Computed values

According to r²SCAN+rVV10, GeSiS (#17) has a theoretical density of 3.31 g/cm3, an energy relative to competing phases of 32 meV per atom and a cohesive energy of 4.33 eV atom⁻¹. At the r²SCAN+U level, FeOsO4 (#18) shows a largest local moment of 3.85 Bohr magnetons, a magnetization of 0.00 T and a magnetic energy difference ΔE = E_other − EFM (lowest-energy other order) of -116 meV per magnetic atom. At the r2SCAN level, LiZr2PS2 (P63/mmc) shows a net magnetization of 0.00 Bohr magnetons per atom. According to r²SCAN+U+rVV10, MnFe6In4AlO18 (Amm2) has a net magnetization of 0.20 Bohr magnetons per atom. According to r2SCAN, alpha-sodium metavanadate has a V/N of 13.8 Å^3/atom. When NaVO3 (Cc) is measured, the volume is 13.74 Å³/atom (diffraction). At the r2SCAN level, LiMg2CoFeS5 (#1) shows a calculated E_gap of 0.79 eV. According to r²SCAN+rVV10, the (20-1) surface of CsRbKAuPb3Sn (#7) (remark: may be polar) has a surface energy γ of 0.34 J m-2. According to HSE06, Cs2SiH6 (#225) has a calculated minimum direct band gap of 3.80 eV. According to r2SCAN, Co2GeS4 (I-42m) has an elastic shear modulus of 28 GPa and a Young's modulus of 71 GPa. At the r2SCAN level, SrCuO (#63) shows a net magnetization of 0.00 Bohr magnetons per atom. At the r2SCAN level, VNi9In2 (#123) shows an elastic shear modulus of 70 GPa and a Young's modulus of 185 GPa. According to r2SCAN, W2ReBe4B4 (#139) has a ΔHf of -0.14 eV atom⁻¹.